First-principles data

With DFT-HSE06, we obtain for Ba7CaBi16O48 (P-31m) a calculated bandgap of 2.77 eV. Calculations on the calcium thorium nitride CaThN₂ (#166) with DFT-r2SCAN yield a calculated bandgap of 1.63 eV. Measurements on TiSn2O4 (P42/mbc) find an optical gap of 1.5 eV (roughly, the onset of the photovoltage, at an unstated temperature, by surface photovoltage spectroscopy, on a powder). Calculations on the titanium tin oxide TiSn₂O₄ (#135) with DFT-HSE06 yield a calculated bandgap of 2.05 eV. Calculations on Pb3Te2Br2 (C2/m) with DFT-HSE06 yield a calculated bandgap of 1.59 eV. In the lab, PbO2 (β, P42/mnm) shows an optical gap of 1.7 eV. Calculations on pyrite-type PbO2 (Pa-3) with vdW-DF-cx yield a calculated bandgap of 0.00 eV. Calculations on the barium gold oxide Ba₅Au₂O₈ (#139) with DFT-HSE06 yield a calculated bandgap of 2.84 eV. With DFT-HSE06, we obtain for As2 Pb3 S4 Te2 (#166) a calculated bandgap of 0.61 eV. Calculations on the strontium magnesium nitride SrMg₂N₂ (#164) (start: r²SCAN) with GW (G₀W₀@r²SCAN) yield a calculated bandgap of 3.36 eV. In the lab, Nd2S3 (phase not stated) shows a band gap of 2.65 eV. Calculations on alpha-neodymium sesquisulfide with DFT-HSE06 (remark: 4f levels left out) yield a calculated bandgap of 1.50 eV. In experiments on Tl2Cu2SnS4 (orthorhombic), the band gap is 1.4 eV. Calculations on Tl2Cu2SnS4 (Fmm2) with DFT-HSE06 yield a calculated bandgap of 1.03 eV. Calculations on the hafnium phosphide Hf₃P₂ (#62) with DFT-r2SCAN yield a calculated bandgap of 0.00 eV. Calculations on La7TmNb24O72 (Cm) with DFT-HSE06 (remark: 4f levels left out) yield a calculated bandgap of 3.30 eV. Experimentally, Nb2O5 (phase not stated) has a band gap of 3.4 eV (approximate). With DFT-HSE06, we obtain for niobium(V) oxide (#12) a calculated bandgap of 4.14 eV. Calculations on KPt2In2 (I4/mmm) with r²SCAN+rVV10 yield a calculated bandgap of 0.00 eV. Experiment gives ZnV2O6 (C2/m) a band gap of 2.09 eV (powder, diffuse reflectance). With GW (G₀W₀@r²SCAN), we obtain for brannerite-type zinc metavanadate (start: r²SCAN) a calculated bandgap of 4.01 eV. Calculations on the barium strontium tin oxide BaSr₃Sn₄O₁₂ (#6) with DFT-r2SCAN yield a calculated bandgap of 2.34 eV. Calculations on Hg1 I2 O2 Pb2 (#12) with DFT-HSE06 yield a calculated bandgap of 2.61 eV. With DFT-HSE06, we obtain for B1 La1 N1 (#63) a calculated bandgap of 0.00 eV. Calculations on the calcium rhodium germanide CaRh₄Ge₆ (#121) with DFT-r2SCAN yield a calculated bandgap of 0.00 eV. With DFT-r2SCAN, we obtain for intermetallic SrPd₃Zn₂ (#191) a calculated bandgap of 0.00 eV. With DFT-HSE06, we obtain for CuIn31Te16S32 (Cm) a calculated bandgap of 0.73 eV. Calculations on the barium zirconium tin sulfide Ba₁₆ZrSn₇S₃₂ (#1) with DD-r²SCANH with spin-orbit coupling yield a calculated bandgap of 3.74 eV. With DFT-HSE06, we obtain for Ge3 Lu8 O20 V1 (#1) a calculated bandgap of 2.95 eV. With r²SCAN+U, we obtain for Ag1 Co1 O4 P1 (#2) a calculated bandgap of 2.28 eV. With HSE06 with spin-orbit coupling, we obtain for InVO4 (Cmcm) a calculated bandgap of 4.71 eV. Calculations on intermetallic SrMgAg₂ (#194) with r²SCAN+rVV10 yield a calculated bandgap of 0.00 eV. Calculations on silver selenate (#70) with DFT-HSE06 yield a calculated bandgap of 2.07 eV. With DFT-r2SCAN, we obtain for intermetallic BaMn₂Sn₂ (#139) a calculated bandgap of 0.00 eV. In the lab, Ni(SCN)2 (C2/m) shows a band gap of 2.5 eV (powder, diffuse reflectance). With DFT-HSE06, we obtain for Ni(SCN)2 (C2/m) a calculated bandgap of 2.95 eV. With DFT-HSE06, we obtain for the magnesium mercury ruthenium sulfide Mg₃Hg₁₂RuS₁₆ (#42) a calculated bandgap of 0.12 eV. With DD-r²SCANH with spin-orbit coupling, we obtain for the cadmium zinc oxide Cd₂ZnO₃ (#44) a calculated bandgap of 1.25 eV. Calculations on Cd2 Cu10 Hg3 S20 Sn5 (#5) with DFT-r2SCAN yield a calculated bandgap of 0.07 eV.